According to DFT (PBEsol), the Hg_In defect (site 2 of 2) in rhombohedral InY3O6 (R-3) (sublattice concentration 1/4) has a computed largest spacing between adjacent energy levels near the Fermi level of 2.875 eV and a computed occupied-unoccupied gap of 0.000 eV. In experiments on Y1.5In0.5O3 (alloy, Ia-3), the band gap is 4.7 eV (film, UV-vis transmission).
At the optB88-vdW level, the (11-20) surface of rhombohedral Al2In3N2P3 (R3m) (slab thickness = 5.7 Å) (remark: doubtful: it includes the strain energy of another functional's geometry) shows a surface energy of 1.0 J/m².
According to BEEF-vdW, Mo-site vanadium (next to 4 Mo and 4 Nb) in rhombohedral Mo4WNb2 (R3m) (sublattice concentration 1/16) (remark: doubtful: it includes the strain energy of another functional's geometry) has a substitution energy E_sub of 0.0 eV.
According to vdW-DF3-opt1, the P_S defect (3-fold site) in rhombohedral Ti4MgS8 (R-3m) (sublattice concentration 1/32) has an electronic density of states near the Fermi level (within about 0.4 eV) of 0.452 states/eV per atom.
According to HSE06 hybrid DFT, tetragonal Cd4MgS5 (I-4m2) has a computed energy gap of 2.4 eV.
According to r2SCAN meta-GGA, the V_Ge× defect (site 4 of 5) in monoclinic Sn4SiGe5 (Cm) (30-atom supercell, elemental reference states) has a formation energy of 1.4 eV.
According to HSE06 hybrid DFT, orthorhombic IrMo3Ta4 (Pmmm) has an electronic density of states near the Fermi level (within about 0.4 eV) of 0.427 states/eV per atom.
According to DFT (PBEsol), monoclinic Ga2In2PAs3 (C2) has a computed largest spacing between adjacent energy levels near the Fermi level of 0.214 eV and a computed occupied-unoccupied gap of 0.214 eV.
According to SevenNet-l3i5 (machine-learned potential), orthorhombic PtPdRb2O4 (Amm2) (remark: without LO-TO splitting) has a highest Γ-point phonon frequency of 614 1/cm.
According to DFT (PBEsol), the v_Pt× defect in cubic NiPtV6 (Pm-3) (32-site supercell) has an electronic density of states near the Fermi level (within about 0.4 eV) of 1.282 states/eV per atom.
At the rVV10 level, a sheet of HfSeTe (C2/m) (3 layers) shows a cleavage energy of 0.4 J/m².
According to HSE06 hybrid DFT, the (101) surface of tetragonal Ni2SrSi2 (I4/mmm) (slab thickness = 7.5 Å) has an electronic density of states near the Fermi level (within about 0.2 eV) of 0.350 states/eV per atom.
According to r²SCAN+rVV10, the (010) surface of monoclinic CdAg2SiS3Se (Cm) (slab thickness = 7.8 Å) has an E_vac − E_CBM of 4.3 eV.
According to DFT (PBEsol), the (010) surface of monoclinic Ti3C2O (C2/m) (slab thickness = 13.6 Å) has a surface energy of 2.7 J/m².
According to r2SCAN meta-GGA, a neutral Sn-on-Ca antisite (9-fold site) in Ca5Sn2Sb (I4/mcm) (32-atom cell) has an average nearest-neighbor outward relaxation at the defect site of -0.081 Å and a maximum host-atom displacement Δr_max of 0.671 Å.
At the PET-OMat-S (machine-learned potential) level, tetragonal Al8Ru (I4/mmm) shows a ΔEf of -0.2 eV/atom.